First-principles data

Calculations on LiMn₃Cr₂O₈ (Cm, No. 8) with r²SCAN+U yield an enthalpy of formation of -2.20 eV/atom.

With r²SCAN+rVV10, we obtain for KNi2Ge2 (I4/mmm) (no spin) an enthalpy of formation of -0.16 eV/atom.

With DFT (r2SCAN), we obtain for hexagonal barium vanadium sulfide an enthalpy of formation of -1.63 eV/atom.

With DFT (r2SCAN), we obtain for Ta₃Ni₃BP₂ (P6̄, No. 174) an enthalpy of formation of -0.71 eV/atom.

With DFT (r2SCAN), we obtain for CuScS2 (P3m1) an enthalpy of formation of -1.50 eV/atom.

With DFT (r2SCAN), we obtain for CaHBO₃ (P2₁, No. 4) an enthalpy of formation of -2.57 eV/atom.

With DFT (r2SCAN), we obtain for UPtAs (F4̄3m, No. 216) an enthalpy of formation of -0.87 eV/atom.

Calculations on CrGe (Pnma) with DFT (r2SCAN) yield an enthalpy of formation of 0.07 eV/atom.

Calculations on sodium cerate (Cmmm, No. 65) (spin-unpolarized) with DFT (r2SCAN) yield an enthalpy of formation of -2.66 eV/atom.

Calculations on Th(PO4)Cl (Pbcm) with r²SCAN+rVV10 yield an enthalpy of formation of -3.07 eV/atom.

With r²SCAN+rVV10, we obtain for antifluorite potassium hexabromorhenate an enthalpy of formation of -1.17 eV/atom. When it is measured, the formation enthalpy is -1036 kJ/mol (solution thermochemistry).

Calculations on Pd₄Au₃Hg (Im3̄m, No. 229) with DFT (r2SCAN) yield an enthalpy of formation of -0.16 eV/atom.